Calculated properties

Within DFT (LDA), Mg₅Co₉P₇ in P-6 (+2% uniaxial strain along [0001], other dimensions held) is found to have a density of states within about 0.4 eV of the Fermi level of 0.648 states/eV per atom.
Within DFT-PBE, Fe₄Pd₇Cu₁₇ in P4/mmm is found to have a largest spin moment on one atom of 2.850 μB.
Within GW (G0W0@PBE), 2H-tungsten diselenide (-3% uniaxial strain along [0001]) is found to have a computed smallest direct gap of 1.888 eV. Measurements on unstrained WSe2 (P63/mmc) find a smallest direct gap of 1.69 eV (0 K, reflectance of the A exciton).
SnGe3Si2N8 in Pm was studied in AM05, where its computed smallest direct gap equals 2.490 eV.
Within DFT-r2SCAN, LiAg₃Ir₂O₆ in C2/m is found to have a density of states within about 0.4 eV of the Fermi level of 0.386 states/eV per atom, a spin polarisation near the Fermi level of -67.04 % and a largest spin moment on one atom of 0.615 μB.
Pb₆S₅Se in C2/m (-1.5% biaxial strain in the (100) plane) was studied in DFT-PBEsol, where its volume equals 25.7 Å³ per atom.
Within DFT-r2SCAN, Zr₂TaMoC₄ in C2/m (-1.5% biaxial strain in the (100) plane) is found to have a density of states within about 0.2 eV of the Fermi level of 0.316 states/eV per atom, an energy relative to the unstrained cell of 9.871 meV/atom and a mean in-plane stress, positive in tension of -9.106 GPa.
InAlO₃ in R-3 was studied in DFT-PBE, where its formation energy equals -2.24 eV per atom.
Within DFT (LDA), β-silicon nitride (-1.2% biaxial strain in the (0001) plane) is found to have an energy relative to the unstrained cell of 5.628 meV/atom and a mean in-plane stress, positive in tension of -6.961 GPa.
Within DFT-PBEsol, CsCl-type ZnAu is found to have a density of states within about 0.2 eV of the Fermi level of 0.232 states/eV per atom, a Drude plasma energy (mean over directions) of 9.466 eV and a resistivity times mean free path, ρλ (mean over directions) of 8.197 10⁻¹⁶ Ω m².
NaMgSb in P4/nmm was studied in PET-MAD-S 1.6 (machine-learned potential), where its elastic constant C44 equals 24.44 GPa, its Poisson's ratio (Hill average) equals 0.188, its longitudinal speed of sound in a polycrystal equals 4.158 km/s, its transverse speed of sound in a polycrystal equals 2.578 km/s and its elastic Debye temperature equals 281.3 K.
Within GLLB-SC, ordered WS₀.₂₅Se₁.₇₅ in P3m1 (+2.4% biaxial strain in the (0001) plane) is found to have a hole mass (harmonic mean over directions) of 0.961 m_e.
Within DFT-r2SCAN, PbSrTi₂O₆ in P-6m2 is found to have a mean electron effective mass of 0.92 electron masses.
Cd₃HgZnS₅ in Cm was studied in DFT-r2SCAN (remark: without LO-TO splitting), where its highest zone-center phonon frequency equals 308 cm⁻¹.
Within DFT-PBE, CsCdF₂I in Pmmm (+0.5% biaxial strain in the (001) plane) is found to have a mean electron effective mass of 0.37 electron masses.
Li₂AgAlN₂ in Pmn2₁ was studied in revPBE, where its volume equals 11.2 Å³ per atom.
CdSn2GeO4 in Cm was studied in rev-vdW-DF2, where its mean electron effective mass equals 0.90 electron masses.
PbSnSbH in Amm2 was studied in rev-vdW-DF2, where its density of states within about 0.2 eV of the Fermi level equals 0.401 states/eV per atom and its mean Fermi velocity equals 10.05 10⁵ m/s.
Nb₄VC₅ in R-3m was studied in DFT-PBEsol, where its volume equals 10.6 Å³ per atom.
Within DFT-PBEsol, NbWGe₂Si₂ in Cm is found to have a density of states within about 0.2 eV of the Fermi level of 0.271 states/eV per atom.
ordered Sc₀.₁₂₅Al₀.₈₇₅N in Cm (+3% shear strain between [100] and [001]) was studied in DFT-PBEsol, where its energy relative to the unstrained cell equals 3.152 meV/atom and its shear stress equals 3.098 GPa.
cubic perovskite LAO was studied in PBE+D3(BJ), where its computed smallest direct gap equals 3.485 eV. Experimentally, LaAlO3 (perovskite, R-3c) has a band gap of 5.6 eV.
ScInGa₂O₆ in P-3m1 (+2% biaxial strain in the (0001) plane) was studied in DFT-HSE06, where its computed band gap equals 3.58 eV.
Within WC, MgTiO3 in Pm-3m is found to have a mean electron effective mass of 0.32 electron masses.